DFT results

Crystal & Space group & System & lab value & Theory & Remark & Result \\
\hline
(100) Sr2HfS4 surface & Pbam, No. 55 & 10.9 Å thick film & - & rev-vdW-DF2 & - & calculated smallest direct gap 1.338 eV \\
SnGeS2Se2 & P21/m, No. 11 & - & - & EV93 & - & hole mass (harmonic mean over directions) 0.679 m_e \\
BaS2 & C2/c & (010) surface, 4.7 Å film & - & GGA-PBEsol & - & ionization potential 5.20 eV \\
ordered WSe1.5Te0.5 & P2/m, No. 10 & - & - & HSE06+D3(BJ) & - & calculated smallest direct gap 1.537 eV; hole mass (harmonic mean over directions) 0.858 m_e \\
Co2AlSi & Fm-3m & - & - & PET-OMat-S (machine-learned potential) & - & formation energy -0.56 eV/atom \\
InSbSnS & R3m & Hg substituting for In, 1 in 8 & - & LDA & doubtful: it includes the strain energy of another functional's geometry & substitution energy 0.74 eV \\
B2 PdAl & Pm-3m, No. 221 & Zr incorporated on the Pd sublattice (Zr_Pd), substituted fraction x = 1/16 & - & r²SCAN & - & lattice constant a 3.075 Å; mean distance from the doped site to its 8 nearest neighbours 2.766 Å; change in volume per atom 2.356 % \\
ordered In0.5Ga0.5Se & P-6m2, No. 187 & - & - & DD-r2SCANH & - & calculated widest gap near the Fermi level 1.579 eV; calculated gap between filled and empty levels 1.579 eV \\
(111) Sc2Rh6B surface & Fm-3m, No. 225 & 18.3 Å thick film & - & r²SCAN & - & work function 4.53 eV \\
CuCo2As2O8 & P-1, No. 2 & Sb incorporated on the As sublattice (Sb_As), substituted fraction x = 1/8 & - & r²SCAN & - & lattice constant a 5.105 Å; lattice constant b 5.307 Å; lattice constant c 6.678 Å; mean distance from the doped site to its 4 nearest neighbours 1.885 Å; change in volume per atom 1.153 % \\
KMnCl3 & P-1, No. 2 & Fe incorporated on the Mn sublattice (Fe_Mn), substituted fraction x = 1/6 & - & HSE & - & calculated gap between filled and empty levels 3.985 eV; net spin moment of the cell 1 μB; largest spin moment on one atom 4.470 μB \\
TaNbWVS8 & Pmm2, No. 25 & - & - & SevenNet-l3i5 (machine-learned potential) & doubtful: it includes the strain energy of another functional's geometry & energy of mixing from Ta2WVS8 and Nb2WVS8 in the Pmm2 structure -5.506 meV/atom \\
CoCl3 & R-3 & - & - & rev-vdW-DF2 & doubtful & hole mass (harmonic mean over directions) 3.113 m_e \\
(10-10) ZrAgAl surface & P-62m, No. 189 & 17.6 Å thick film & - & HSE & - & calculated band gap 0.00 eV \\
ordered Hg0.75Zn0.25Te & I-42m, No. 121 & - & - & GGA-PBEsol & without LO-TO splitting & highest zone-center phonon 173 cm-1 \\
Ba2Ag4InSn3 & P-4m2, No. 115 & - & - & GGA-PBEsol & - & density of states within about 0.4 eV of the Fermi level 0.498 states/eV per atom \\
Sr2LaFe3O9 & P-3m1, No. 164 & - & Sr2LaFe3O9 (P-3c1): ordered moment = 2.53 μB (for Fe, 5 K, neutron powder diffraction) & r2SCAN+rVV10 & - & density of states within about 0.4 eV of the Fermi level 0.218 states/eV per atom; spin polarisation near the Fermi level -13.72 %; largest spin moment on one atom 3.370 μB \\
(110) NbW3 surface & Fm-3m, No. 225 & 9.0 Å thick film & - & r2SCAN+SOC & - & calculated band gap 0.00 eV \\
Ca2Pb4Te2Se3S & Pmmm, No. 47 & - & - & LAK & - & onset of strong absorption (10 per μm) 2.086 eV; reflectance at 589 nm 39.16 %; refractive index at 589 nm 4.282; extinction coefficient at 589 nm 0.502; refractive index at 193 nm 0.867; extinction coefficient at 193 nm 1.899 \\
Cd4AsSe2I & I-42m, No. 121 & - & - & GGA-PBEsol & - & electron effective mass 0.04 m_e \\
A15 Cr3Rh & Pm-3n & Lu substituting for Rh, 12.5% Lu & - & GGA-PBEsol & - & density of states within about 0.4 eV of the Fermi level 1.334 states/eV per atom; spin polarisation near the Fermi level 0.66 %; largest spin moment on one atom 0.107 μB \\
Sc2CrC2 & C2/m & Ti substituting for Sc (4-fold site), 1 in 12 & - & HSE & - & substitution energy -0.11 eV \\
Ga3PAsSb & P3m1 & neutral As vacancy (site 2 of 2), 36-atom cell & - & r²SCAN & - & mean outward shift of the defect site's first shell of neighbours -0.631 Å; largest shift of a host atom 2.432 Å \\
(11-20) Li2TeF6 surface & P-31m, No. 162 & 10.1 Å thick film & - & GGA-PBEsol & - & calculated band gap 4.17 eV \\
(110) FeCo5Ga4 surface & P4/mmm, No. 123 & 4.0 Å thick film & - & HSE & - & density of states within about 0.2 eV of the Fermi level 0.241 states/eV per atom; spin polarisation near the Fermi level -26.03 %; largest spin moment on one atom 3.277 μB \\
(110) La5NS4 surface & I4/mmm, No. 139 & 8.6 Å thick film & - & r2SCAN+SOC & - & density of states within about 0.2 eV of the Fermi level 0.349 states/eV per atom \\
Y8Pt3PSe4 & R-3m, No. 166 & Co incorporated on the Pt sublattice (Co_Pt), substituted fraction x = 1/6 & - & r²SCAN & - & lattice constant a 8.027 Å; lattice constant c 20.74 Å; mean distance from the doped site to its 6 nearest neighbours 2.706 Å; change in volume per atom -0.832 % \\
Fe4Ni & - & slab cut parallel to the (10-11) plane, ~8 Å thick ({733} of the parent cubic lattice) & - & r²SCAN & - & magnetic moment 2.42 μB/atom \\
(110) B19 WIr surface & - & 5.9 Å thick film & - & GGA-PBEsol & - & surface energy 3.73 J/m2 \\
LaB3O6 & C2/c, No. 15 & As incorporated on the O sublattice (As_O) (site 1 of 3), substituted fraction x = 1/36 & - & r2SCAN+D4 & - & substitution energy 8.03 eV \\
InGa6P3As4 & P1, No. 1 & neutral Ga vacancy (V_Ga) (site 6 of 6), supercell size: 28 atoms, reference: pure elements & - & r²SCAN & - & formation energy 4.10 eV \\
ordered Ge1.5Si2.5C3 & P1, No. 1 & N incorporated on the C sublattice (N_C) (site 6 of 6), substituted fraction x = 1/12 & - & GGA-PBEsol & doubtful & substitution energy -0.42 eV \\